* AgAl (#166), (101̄1) surface, 10.2 Å film: PBE vacuum work function 4.00 eV
* Ga₆N₅P (#8), N-site O (site 3 of 5), 1 in 10: AM05 calculated energy of the lowest unoccupied state relative to the highest occupied state 0.000 eV
* BiSbSeTe₂, Te-site Br (next to 2 Bi and 1 Sb) in a sheet, 1 in 8: PBE lattice parameter a 4.273 Å, b-axis lattice constant 7.576 Å, vertical distance between the top and bottom atoms 7.147 Å, average distance from the dopant site to its 3 nearest neighbors 3.082 Å, per-atom area change ΔA/A_0 1.793 %
* Hf₃TiNb₂N₆ (#12), (100) surface, 6.7 Å film: r2SCAN calculated band-gap energy 0.00 eV
* Mg₂ZnO₃ (#11), (100) surface, 10.2 Å film: LDA mean distance to the closest neighbouring atom 1.965 Å, vertical distance between the film's topmost and bottommost nuclei 9.176 Å, min. internuclear distance 1.873 Å
* Al3Se2S, sheet: r2SCAN formation enthalpy -0.89 eV/atom
* TaSiC₂ (#156): LAK (remark: doubtful: it includes the strain energy of another functional's geometry) formation enthalpy -0.06 eV/atom
* WRuO₄ (#113), (001) surface, 11.3 Å film: PBEsol mean distance to the closest neighbouring atom 1.881 Å, vertical distance between the film's topmost and bottommost nuclei 10.44 Å, min. internuclear distance 1.819 Å
* MgS (P63mc), (10-10) surface, 6.9 Å film: RPBE ionization potential (IP) 6.06 eV
* RuCo₃Al₄ (#123), neutral Co on the Al site (14-fold site), 32-atom cell, from the pure elements: PBEsol ΔE_f 1.98 eV
* Ti6C5N (C2/m), O substituting for C (site 1 of 3), 1 in 15: PBE (remark: doubtful: it includes the strain energy of another functional's geometry) substitution energy -4.03 eV
* strontianite (SrCO3) (Pnma), (001) surface, 12.7 Å film: SevenNet-0 (machine-learned potential) surface formation energy 0.58 J/m^2
* SnGeSe4 (C2/m), sheet, 2 layers: r2SCAN+rVV10 ionization potential (IP) 6.04 eV
* HfZr₂CN₂ (#164), C-site P, 1 in 4: PBEsol lattice parameter a 3.276 Å, unit cell dimension c 8.005 Å, average distance from the dopant site to its 6 nearest neighbors 2.437 Å, relative variation of the volume per atom 3.393 %
* marcasite FeTe2 (Pnnm), (001) surface, 5.8 Å film: r2SCAN (remark: doubtful) surface formation energy 1.08 J/m^2
* Sc₄AlInN₆ (#65): WC calculated largest E_g near the Fermi energy 0.393 eV, calculated energy of the lowest unoccupied state relative to the highest occupied state 0.393 eV
* Hf4AuCu (C2/m), (100) surface, 22.9 Å film: PET-OMAD-S (machine-learned potential) surface formation energy 2.42 J/m^2
* AlInPAs (#8): PW91 (remark: doubtful: it includes the strain energy of another functional's geometry) formation enthalpy -0.42 eV/atom
* Cu₅Al (#10): LDA (remark: doubtful: it includes the strain energy of another functional's geometry) formation enthalpy -0.06 eV/atom
* hcp potassium (#194), (0001) surface, 3.9 Å film: PBE (remark: doubtful) mean distance to the closest neighbouring atom 4.675 Å, min. internuclear distance 4.675 Å
* SnSiO4, (010) film, about 9 Å thick ({100} on the underlying tetragonal axes), with Se for the outermost O: HSE06 ionization potential (IP) 5.96 eV
* MgIn (#166): PBEsol D(E) averaged from about 0.4 eV below to about 0.4 eV above E_F 0.394 states/eV per atom, isotropic shear modulus μ (Hill approximation) 19.31 GPa, aggregate Young's modulus Y (VRH) 50.79 GPa, elastic stiffness coefficient c11 63.89 GPa, elastic stiffness coefficient c12 35.76 GPa, elastic stiffness coefficient c13 34.72 GPa
* Ga₃AlO₆ (#146): MACE-MPA-0 (machine-learned potential) cell volume per atom 9.6 Å^3/atom
* GeCrTe₃ (#148), 2D form, 1 layer: LDA maximum local spin moment 2.843 Bohr magnetons, hole conductivity effective mass (directional harmonic mean) 0.192 m_0
* silicon-I, substitutional As impurity, 1 in 32: revPBE substitution energy 0.52 eV
* Ga4SeS3 (P3m1), neutral Se-on-S antisite (site 1 of 3), 32-atom cell, from the pure elements: PBE+D3(BJ) (remark: doubtful) ΔE_f 0.35 eV
* Na₃BSeS₂ (#15): PBEsol cell volume per atom 21.5 Å^3/atom
* zinc chloride (#33), (100) surface, 6.4 Å film: PBEsol ionization potential (IP) 7.42 eV
* Cu2SnS3 (Cc): PBEsol cell volume per atom 19.6 Å^3/atom [measured: volume = 20.06 Å³/atom (293 K, diffraction)]
* Si₂GeSn (#156), (112̄0) surface, 6.2 Å film, hydrogen-capped: HSEsol calculated smallest direct gap 3.046 eV
* tolbachite (CuCl2) (C2/m), sheet, 3 layers: PBE+D3(BJ) mean distance to the closest neighbouring atom 2.284 Å, vertical distance between the top and bottom atoms 14.22 Å, mean layer spacing 5.731 Å
* HfTa₂C₃ (#164), (101̄0) surface, 11.0 Å film: revPBE D(E) averaged from about 0.2 eV below to about 0.2 eV above E_F 0.282 states/eV per atom